cubic GaNiPdSc (F-43m, No. 216) / MACE-MPA-0 (machine-learned potential) (remark: without LO-TO splitting) / highest-frequency Γ mode without LO–TO splitting: 223 cm-1
monoclinic Au2NaK3As2 (Pm, No. 6), under 2 GPa / hybrid DFT (HSE06) / atomic volume: 26.5 Å³/atom
hexagonal ScYCO (P63mc, No. 186) / ωB97X / strong-absorption onset (α = 10 μm⁻¹): 6.784 eV / R at 589 nm: 13.17 % / refractive index at 589 nm: 2.139 / extinction coefficient κ (λ = 589 nm): 0.000 / refractive index at 193 nm: 2.760 / extinction coefficient κ (λ = 193 nm): 0.000
GdMgAsO (P4/nmm) / DFT (PBEsol) / atomic volume: 18.3 Å³/atom
cinnabar-type HgTe / LAK / median photon energy hν for optical transitions: 3.388 eV
tetragonal AuK5O2Se (P4/mmm, No. 123) / SCAN+rVV10 / atomic volume: 27.6 Å³/atom
orthorhombic Al4CO4 (Cmc21, No. 36) / DFT (PBEsol) / atomic volume: 12.6 Å³/atom; vs experimental value: volume 12.46 Å³/atom (diffraction)
monoclinic Be3Pb3S2Se4 (Cm, No. 8), +1.5% [010] uniaxial strain / GLLB-SC (remark: doubtful) / effective mass of electrons: 1.13 m_0
C26H12Se8 (P-1) / r2SCAN+D3(BJ) / atomic volume: 13.6 Å³/atom
rhombohedral Ge2O3H2 (R-3, No. 148) / HSE06+D3 / calculated direct band gap: 6.715 eV / median photon energy hν for optical transitions: 12.11 eV
rhombohedral Sn2Pt4MgSr (R-3m, No. 166) / WC / density of electronic states g(E) within roughly 0.2 eV on either side of the Fermi level: 0.359 states/eV per atom
tetragonal MoO2 / SCAN (remark: doubtful: the cells may differ in a second way, such as a distortion that only some of them made, so their differences needn't come from the stated change) / net magnetization: 0.67 Bohr magnetons per atom
tetragonal Cu2La2S5 (P42/m, No. 84) / DFT (r2SCAN) / density of electronic states g(E) within roughly 0.4 eV on either side of the Fermi level: 0.329 states/eV per atom / Hill shear modulus: 22.89 GPa / VRH-averaged elastic modulus E: 62.09 GPa / c11: 103.5 GPa / c12: 54.99 GPa / c13: 47.52 GPa
tetragonal AlCd2LiSe4 (I-4, No. 82) / sX-LDA / atomic volume: 24.5 Å³/atom
tetragonal Sc3Ba7N2 (I4/mmm, No. 139), fixed Ba7Bi3N2 cell / DFT (r2SCAN) / mean nearest-neighbour distance: 2.820 angstrom / mean first-shell distance at the Sc site: 3.944 angstrom
tetragonal NbW5 (P4/mmm, No. 123) / PET-MAD-S 1.6 (machine-learned potential) / atomic volume: 16.3 Å³/atom
TiPd2 (I4/mmm) / SCAN / density of electronic states g(E) within roughly 0.2 eV on either side of the Fermi level: 0.653 states/eV per atom / average band velocity magnitude at EF: 3.348 10⁵ m/s
TiMnCo6 (P4/mmm), +1.5% biaxial strain in the (001) plane / DFT (PBEsol) (remark: doubtful) / density of electronic states g(E) within roughly 0.2 eV on either side of the Fermi level: 1.135 states/eV per atom / degree of spin polarisation around EF: -38.78 % / maximum site-projected spin moment: 2.121 μ_B / strain energy per atom: 3.365 meV per atom / average in-plane stress (tensile positive): 3.017 GPa
alpha-GaAgO2 (R-3m, No. 166) / hybrid DFT (HSE06) / atomic volume: 12.1 Å³/atom; vs experimental value: GaAgO2 (Pna21): volume 13.59 Å³/atom (293 K, diffraction)
rhombohedral Sc2NaSbO6 (R3, No. 146) / DFT (PBEsol) / bulk elastic modulus: 130 GPa
tetragonal Ag3PtSc4 (P4/mmm, No. 123) / DFT (r2SCAN) / c33: 122.9 GPa / c44: 47.02 GPa / Hill-averaged Poisson ratio: 0.346 / longitudinal wave velocity of the polycrystalline aggregate: 4.414 km s⁻¹ / transverse wave speed cT in a polycrystalline solid: 2.141 km s⁻¹ / Debye temperature derived from elastic moduli: 266.9 K
orthorhombic Bi3GaSe2Te4 (Imm2, No. 44) / PET-MAD-S 1.6 (machine-learned potential) (remark: without LO-TO splitting) / highest-frequency Γ mode without LO–TO splitting: 150 cm-1
triclinic SnZnCu2S2Se2 (P1, No. 1), 50% unlike-species pairs, P1 ordering / DFT (r2SCAN) / density ρ: 5.167 g/cm^3 / mean nearest-neighbour distance: 2.343 angstrom / a-axis length: 6.798 angstrom / lattice parameter b: 6.812 angstrom / unit-cell parameter c: 7.852 angstrom
Sc8AsP5S2 (Immm) / DFT (PBEsol) / density of electronic states g(E) within roughly 0.4 eV on either side of the Fermi level: 0.244 states/eV per atom
AuPbSeF (P4/nmm) / vdW-DF3-opt1 (remark: without LO-TO splitting) / highest-frequency Γ mode without LO–TO splitting: 241 cm-1
tetragonal GaCo2Hf (P4/mmm, No. 123) / DFT (PBEsol) / atomic volume: 13.2 Å³/atom
NaNbO3 (Pm-3m), at 8 GPa / PET-OMat-S+D3(BJ) (machine-learned potential) / atomic volume: 12.2 Å³/atom; vs experimental value: NaNbO3 (Pm-3m) at ambient pressure: volume 12.24 Å³/atom (diffraction)
monoclinic Ni8Pt2Co (C2/m, No. 12), -1% biaxial strain parallel to (010) / DFT (PBEsol) / net magnetization: 0.68 Bohr magnetons per atom
monoclinic Mo4Te5S3 (Cm, No. 8) / rVV10 / calculated direct band gap: 0.929 eV
AuCu3-type Ga3Lu / hybrid DFT (HSE06) / atomic volume: 18.5 Å³/atom; vs experimental value: volume 18.11 Å³/atom (diffraction)
orthorhombic Ir3SnO8 (Immm, No. 71) / MACE-MPA-0 (machine-learned potential) / Hill shear modulus: 79.04 GPa / VRH-averaged elastic modulus E: 211.6 GPa / Hill-averaged Poisson ratio: 0.339 / longitudinal wave velocity of the polycrystalline aggregate: 5.725 km s⁻¹ / transverse wave speed cT in a polycrystalline solid: 2.828 km s⁻¹ / Debye temperature derived from elastic moduli: 418.4 K
FeCo3Si2 (C2/m), C2/m order with 47% unlike pairs / DFT (PBEsol) / density of electronic states g(E) within roughly 0.4 eV on either side of the Fermi level: 0.901 states/eV per atom / degree of spin polarisation around EF: -38.14 % / maximum site-projected spin moment: 2.450 μ_B